DFT results

1. MnRuSi2 (P21): r2SCAN volume per atom 12.7 Å³ per atom
2. copper(II) stannate (Cc), double counting: following, bands: r2scan, kelvin: 600: r²SCAN+DMFT at 600 K, paramagnetic largest long-lived local moment along one axis in paramagnetic DMFT 0.90 Bohr magnetons, max. local √⟨m_z²⟩ (DMFT) 0.95 Bohr magnetons
3. HfTaMoSe6 (Pm): r²SCAN+rVV10 ρ_calc 7.55 g cm⁻³, energy relative to competing phases 68 meV atom⁻¹, cohesive energy of the solid 5.15 eV per atom, DOS(EF) 0.13 per eV per atom
4. Ti2CuSn (Fm-3m), spin-paired calculation: r2SCAN ΔHf -0.14 eV per atom
5. FeTe2 (C2/m), (60-1) surface: r²SCAN+rVV10 WF 4.89 eV
6. Na2CoAlO4 (R-3m): r2SCAN shear modulus μ 105 GPa, Young modulus 257 GPa
7. Sc2Ti3IrO12 (P2): r²SCAN+U shear modulus μ 88 GPa, Young modulus 230 GPa
8. Pd3Te2 (P2_1/m): r2SCAN ρ_calc 8.88 g cm⁻³, energy relative to competing phases 85 meV atom⁻¹, cohesive energy of the solid 3.68 eV per atom, DOS(EF) 0.51 per eV per atom [experiment: Pd3Te2 (Rh3Te2 type, Cmcm): density = 9.87 g/cm³ (X-ray density, X-ray diffraction)]
9. Eu3Hf3Sb4 (Pmma): r2SCAN ΔHf -0.68 eV per atom
10. RbKAg4Te3 (C2/m): r²SCAN+rVV10 bulk modulus 28 GPa
11. scandium(III) oxide (R-3c): r²SCAN+rVV10 volume per atom 11.6 Å³ per atom [experiment: Sc2O3 (Ia-3): volume = 11.92 Å³/atom (diffraction)]
12. Sn2GeAs4 (I-4): r²SCAN+rVV10 volume per atom 25.9 Å³ per atom
13. MnGa3O6 (C2/c): r²SCAN+U computed smallest direct gap 1.07 eV
14. Sr4CaSi2 (Pnma): r2SCAN (remark: the magnetic order is undecided) maximum local moment m_max 0.12 Bohr magnetons, volume magnetization μ0M 0.03 T, absolute value of the spin polarization at EF 44 %
15. CuPtSe2 (Pmmm): r²SCAN+rVV10 ΔHf -0.20 eV per atom
16. La4CuP4O (P2/m): r²SCAN+rVV10 ΔHf -1.75 eV per atom